First-principles data

r²SCAN predicts that substitutional nickel on the silicon site (NiSi) (next to 2 Si and 6 Zr) in monoclinic ZrSi2 (zirconium disilicide) (C2/c) (1/20 substitution) has a substitution energy of 0.27 eV.
SOGGA11 gives MgAu5Ag2 (C2/m) a density of states within about 0.4 eV of the Fermi level of 0.281 states/eV per atom.
HSE predicts that substitutional aluminum on the germanium site (AlGe) in tetragonal Na2BeGeSe4 (I-4) (1/4 substitution) (remark: doubtful: the run may have ended in a false, metastable or unconverged electronic or spin state) has a calculated widest gap near the Fermi level of 2.752 eV.
GGA-PBEsol predicts that YAgSn (P63mc) has a formation energy of -0.68 eV per atom.
PET-MAD-S 1.6 (machine-learned potential) predicts that Cs2AgAs (Cmcm) has a bulk modulus of 18 GPa.
PET-MAD-S 1.6 (machine-learned potential) predicts that a (100) slab of tetragonal Ag2HgSiSe4 (I-42m) (8.8 Å thick) has a surface energy of 0.49 J/m².
optB86b-vdW predicts that hexagonal VPd3 (P6_3/mmc) has a density of states within about 0.4 eV of the Fermi level of 0.960 states/eV per atom, a spin polarisation near the Fermi level of 48.49 % and a largest spin moment on one atom of 0.997 μB.
GGA-PBEsol gives substitutional aluminum on the gallium site (AlGa) in hexagonal Sc3GaO (P6_3/mmc) (1/6 substitution) a density of states within about 0.4 eV of the Fermi level of 0.793 states/eV per atom.
GGA-PBEsol predicts that tetragonal Mg2LaZn2 (I4/mmm) has a formation energy of -0.21 eV per atom.
r²SCAN predicts that monoclinic ordered Rb0.5K0.5FeSe2 (C2) has a largest spin moment on one atom of 3.418 μB.
PET-OMAD-S+D3(BJ) (machine-learned potential) gives tetragonal In4SiCS2 (I-42m) a formation energy of 0.02 eV per atom.
N12 predicts that AgCuIn2TeS3 (Cm) has an energy of mixing from AgCuIn2S4 and AgCuIn2Te4 in the I-42m structure of 25.17 meV/atom.
HISS predicts that a (11-20) slab of hexagonal CaPtP (P-6m2) (22.1 Å thick) (remark: doubtful: it includes the strain energy of another functional's geometry) has a surface energy of 1.22 J/m².
HISS predicts that Al2NP (Pmc21) has an electron effective mass of 0.27 electron masses.
vdW-DF2 predicts that a (110) slab of tetragonal La4YSe5 (I4/mmm) (6.0 Å thick) has a work function of 3.06 eV.
r²SCAN predicts that substitutional lutetium on the lanthanum site (LuLa) in tetragonal LaTi2Rh2 (I4/mmm) (1/5 substitution) has a substitution energy of 0.02 eV.
GGA-PBEsol predicts that tetragonal Zr4Ti7VMo4 (I4mm) (small pair separation) has a density of states within about 0.4 eV of the Fermi level of 1.431 states/eV per atom and an interaction energy of the pair (negative for attraction) of 0.064 eV.
r²SCAN gives substitutional silicon on the bismuth site (SiBi) in rhombohedral Li2AgBiCl6 (R3) (1/4 substitution) a net spin moment of the cell of 1 μB and a largest spin moment on one atom of 0.352 μB.
GGA-PBEsol predicts that a (100) film of SrAg5In (~7 Å thick, outermost Ag replaced by Hg) has a mean distance to the nearest neighbour of 2.872 Å, a height between the outermost atoms of 6.643 Å and a distance from a replaced site to the nearest atom of the rest of the film of 2.893 Å.
r²SCAN+SOC gives trigonal NbMoSi (P31m) a density of states within about 0.4 eV of the Fermi level of 0.389 states/eV per atom.
optPBE-vdW gives Cd substituting for Ti in Ti3Cu3O (Fd-3m) (1 in 12) a density of states within about 0.4 eV of the Fermi level of 0.861 states/eV per atom.
HSE gives substitutional calcium on the lead site (CaPb) (site 2 of 2) in orthorhombic Pb3O4 (trilead tetraoxide) (Pbam) (1/12 substitution) a calculated widest gap near the Fermi level of 2.141 eV and a calculated gap between filled and empty levels of 2.141 eV. Experiment gives undoped Pb3O4 (P42/mbc) a band gap of 2.1 eV (powder, optical).
r²SCAN+SOC gives a neutral tungsten vacancy defect (VW) (site 1 of 4) in tetragonal ordered TaW4.5Mo0.5 (I4/mmm) (24-atom simulation cell, with respect to the elemental phases) a formation energy of 3.83 eV.
GGA-PBEsol gives substitutional iodine on the selenium site (ISe) (site 1 of 3) in trigonal ordered Cd0.875Zn0.125S0.625Se0.375 (P3m1) (1/9 substitution) a substitution energy of 0.96 eV.